First-principles data

| formula | space group | case | measured | theory | result |
|---|---|---|---|---|---|
| Ge3Bi2Te6 | R3m | +1.5% uniaxial strain along [11-20] | - | rev-vdW-DF2 | density of states within about 0.4 eV of the Fermi energy 0.220 states/eV per atom |
| Ag7Zr6F31 | R-3 | +0.5% uniaxial strain along [11-20] | unstrained Ag7Zr6F31 (R-3): volume = 12.61 Å³/atom (diffraction) | HSE06 | average volume per atom 13 Å^3/atom |
| orthorhombic Al4Pt2NiRh | Imm2 | - | - | PBEsol | K0 195 GPa |
| monoclinic CuNiCo2 | P21/m | - | - | EAM (force field) | K0 167 GPa |